First-principles data

LiBeSb [P63mc, hexagonal]; r²SCAN; ΔEf: -0.33 eV/atom
BaLu2Te4 [Pnma]; GGA-PBEsol; volumetric mass density: 7.18 g/cm3; ΔE vs. competing phases: -37 meV/atom
V3(PO4)4 [P21/c, monoclinic]; r²SCAN+U; volume: 12.5 Å³ per atom
ordered In0.5Ga0.5AlO3 [C2/c, monoclinic]; r²SCAN; compression modulus: 125 GPa
Mn5Co2 [R-3m, rhombohedral]; r²SCAN; volumetric mass density: 7.31 g/cm3; ΔE vs. competing phases: 65 meV/atom; E_coh: 3.79 eV/atom; total DOS at the Fermi energy: 0.49 per eV per atom
PtGeSe [Pca21, orthorhombic]; r²SCAN; volumetric mass density: 10.33 g/cm3; ΔE vs. competing phases: -187 meV/atom; E_coh: 4.64 eV/atom; vs measured: density = 10.57 g/cm³ (X-ray density)
RaSiN2 [Cmce, orthorhombic]; r²SCAN; shear modulus of elasticity: 41 GPa; tensile modulus: 108 GPa
AlSbO4 [I-4]; r²SCAN; volume: 19.1 Å³ per atom
AgCoF5 [C2/c, monoclinic]; r²SCAN+U; volume: 13.7 Å³ per atom; vs measured: volume = 13.41 Å³/atom (293 K, diffraction)
ZrFe4Si2 [Pnnm, orthorhombic]; r²SCAN; ΔEf: -0.41 eV/atom
Ba2SrTeO6 [R-3]; r²SCAN; magnetization M: 0.00 μB per atom
Na4Ba3P4 [Immm]; r²SCAN+rVV10; compression modulus: 38 GPa
YMoFe11 [Imm2], (110) surface; r²SCAN; surface energy: 2.28 J/m2
BaFe2O4 [Cmc21]; r²SCAN+U; ΔEf: -2.17 eV/atom
Fe2Rh5Ge (201) [Pbam, orthorhombic]; r²SCAN; surface energy: 2.06 J/m2
Bi2TeS2 [R-3m, rhombohedral]; r²SCAN+rVV10; compression modulus: 34 GPa
Fe8N [I4/mmm, tetragonal], double counting: fixed, kelvin: 600; r²SCAN+DMFT at 600 K with a fixed double counting, paramagnetic; DMFT-calculated electronic gap of the paramagnet: 0.0 eV; largest long-lived local moment along one axis in paramagnetic DMFT: 2.36 Bohr magnetons; highest DMFT-calculated instantaneous local moment along the quantization axis: 2.66 Bohr magnetons
Hf2ZrN4 [Pnma, orthorhombic]; r²SCAN+rVV10; ΔEf: -1.88 eV/atom
AlV3O9 [C2/c]; HSE; computed VBM–CBM gap: 3.90 eV
Mn2FeB2 [Cmmm, orthorhombic]; r²SCAN; magnetization M: 1.34 μB per atom
Li5PS4Cl2 [Amm2, orthorhombic], ion: Li, by: vacancy, directions: 1; a learned potential (on structures that it relaxed and DFT didn't); ML-potential V_Li hopping barrier E_mig for the easiest percolating pathway: 0.13 eV
Sr2TeF2 [I4/mmm, tetragonal]; diffusion Monte Carlo on cohesion (with LDA's fixed nodes, against r²SCAN+rVV10); DMC correction to the cohesive energy: -0.12 eV/atom
Pt2Sc2O7 [Fd-3m, cubic]; r²SCAN; volume: 10.9 Å³ per atom
Gd3YO6 [Ia-3, cubic]; r²SCAN; highest magnetic moment on any atom: 6.85 Bohr magnetons; Js: 0.00 T; min(E_non-FM) − EFM: -5 meV per magnetic atom
PdPtGe [P4/nmm, tetragonal]; derived from the RPA on a second structure type (on r²SCAN's orbitals); absolute RPA energy difference from the half-Heusler structure: 48 meV/atom
ordered Ba1.5Ca0.5PCl [Cm, monoclinic]; r²SCAN+rVV10; volumetric mass density: 3.75 g/cm3; ΔE vs. competing phases: 31 meV/atom; E_coh: 4.29 eV/atom
Bi6WO12 [R-3, rhombohedral]; r²SCAN; ΔEf: -1.54 eV/atom
NbAs [I41md], (105) surface; r²SCAN; surface energy: 1.99 J/m2
NbMoC [Fdd2], (110) surface; r²SCAN; work function Φ: 3.60 eV
Ba9Sc2Si6O24 [R-3, rhombohedral]; r²SCAN; magnetization M: 0.00 μB per atom
Ti5Si4 [Pnma, orthorhombic]; r²SCAN; magnetization M: 0.00 μB per atom
Ca3FeRhO6 [R-3c, rhombohedral]; r²SCAN; ΔEf: -2.38 eV/atom